Simulation summary

Q: What does RS-DDH give for C12H11Cl3CoN6 [P-1]?
A: The maximum site-projected spin moment is 2.578 μ_B.

When Mn3Si2Te6 (P-31c) is measured, the ordered moment is 4.2 μB (single crystal, for Mn, 4 K, single-crystal neutron diffraction).
Q: What does HSE06 hybrid DFT give for manganese silicon telluride [P-31c] (remark: not the ground state)?
A: The maximum site-projected spin moment is 4.440 μ_B.

Q: What does SOGGA11 give for A-gadolinium oxide ((10-10)-plane biaxial strain: +1.5%)?
A: The maximum site-projected spin moment is 6.780 μ_B, the strain energy Es is 1.157 meV/atom and the mean biaxial stress (tension positive) is 1.169 GPa.

Task: estimate the HSE03 result for Sc2MnAuC [P4/mmm] (remark: not the ground state; doubtful).
Answer: maximum site-projected spin moment 3.235 μ_B

Q: What does PBE0-1/3 give for copper(II) hexafluorosilicate [P-1]?
A: The maximum site-projected spin moment is 0.889 μ_B.

Task: estimate the optB88-vdW result for Na2ScFeO4 [P2/m].
Answer: maximum site-projected spin moment 3.908 μ_B

Task: estimate the HSE12 result for Li2NiBr5 [Cm].
Answer: maximum site-projected spin moment 1.149 μ_B

Q: What does LDA+U give for Ca2VO4 [Pbam] (AFM, alternating (010) planes)?
A: The maximum site-projected spin moment is 0.880 μ_B.

Q: What does DFT-LDA give for Sr4CrFeO6 [C2/m] (+1.6% [001] uniaxial strain)?
A: The maximum site-projected spin moment is 3.312 μ_B.

Q: What does DFT-LDA give for Co2Pt [C2/m] (spins 90° spiral)?
A: The maximum site-projected spin moment is 1.375 μ_B and the ΔE with respect to the parallel-spin start is 213.8 meV per Co atom.

Q: What does HSE06 hybrid DFT give for CrP2Se6 [R3] ((0001)-plane biaxial strain: +1.5%)?
A: The maximum site-projected spin moment is 3.084 μ_B.

Q: What does GGA-PBEsol give for V2AgO6 [P-1] (pressure: 6 GPa)?
A: The maximum site-projected spin moment is 0.000 μ_B.

Task: estimate the HSE06 hybrid DFT result for CoPt4Fe3 [I4/mmm] (remark: not the ground state).
Answer: maximum site-projected spin moment 3.659 μ_B

Task: estimate the GGA-PBEsol result for CaCoS2O8 [C2/m] (+1% uniaxial strain along [100]).
Answer: maximum site-projected spin moment 2.610 μ_B, strain energy Es 0.122 meV/atom and σ (uniaxial, tension positive) 0.708 GPa

Task: estimate the HSE06 hybrid DFT result for MoPt2Se6 [C2/m].
Answer: maximum site-projected spin moment 1.920 μ_B

Q: What does HSE06 hybrid DFT give for CuAgBiF8 [Cm] (-2.25% [100] uniaxial strain)?
A: The maximum site-projected spin moment is 0.810 μ_B.

Q: What does r2SCAN meta-GGA give for K2Pd2CoS4 [Fmmm] (spins alternating (010) planes)?
A: The maximum site-projected spin moment is 1.093 μ_B.

Task: estimate the PBEsol+SOC result for Ca2CoZnO2S2 [P3m1].
Answer: maximum site-projected spin moment 2.327 μ_B and maximum absolute m_orb over all atomic sites 0.141 μ_B

In experiments on unstrained NiSeO3 (perovskite, Pnma), the ordered moment is 2.11 μB (for Ni, 2.3 K, neutron powder diffraction).
Q: What does GGA-PBEsol give for NiSeO3 [Pnma] (-1.5% biaxial strain in the (001) plane) (remark: not the ground state)?
A: The maximum site-projected spin moment is 1.576 μ_B, the strain energy Es is 2.722 meV/atom and the mean biaxial stress (tension positive) is -2.805 GPa.

Q: What does GGA-PBEsol give for Ca3FeN3 [Cmcm] (remark: doubtful)?
A: The maximum site-projected spin moment is 1.462 μ_B.

Q: What does HSE06 hybrid DFT give for CaFeSb2O6 [R3] (constrained to the CaFeBi2O6 lattice)?
A: The maximum site-projected spin moment is 3.704 μ_B and the median energy of optical transitions is 7.698 eV.

Experimentally, ScCo2Sn (Fm-3m) has an ordered moment of 0.55 μB (for Co, magnetization at 5 K).
Task: estimate the GGA-PBEsol result for ScCo2Sn [P4/mmm] (P4/mmm ordering, 33% unlike pairs) (remark: doubtful: the k-mesh, or the interpolation on it, may be too coarse).
Answer: maximum site-projected spin moment 0.520 μ_B

Q: What does HSE06 hybrid DFT give for Ba2SrRuS6 [I4/m]?
A: The maximum site-projected spin moment is 0.009 μ_B.

Q: What does HSE06 hybrid DFT give for Li2InNiF8 [Cmmm] (at 9 GPa)?
A: The maximum site-projected spin moment is 0.884 μ_B.